## ordered Ti$_2$MnRh$_2$AuAl$_{0.5}$Ga$_{1.5}$ (Fmm2, no. 42)
PET-OMat-S (machine-learned potential) results
V/N: 14.5 Å3/atom

## HfGeO$_4$ (I4$_1$/amd, no. 141)
SevenNet-l3i5 (machine-learned potential) results
V/N: 11.8 Å3/atom
experiment: HfGeO4 (I41/a): volume = 10.34 Å³/atom (diffraction)

## BiScSe$_3$ (Cm, no. 8)
SevenNet-0+D3(BJ) (machine-learned potential) results
V/N: 25.8 Å3/atom

## AlAgS$_2$ (P3m1, no. 156)
CAM-B3LYP results
V/N: 18.6 Å3/atom
experiment: volume = 18.14 Å³/atom (diffraction)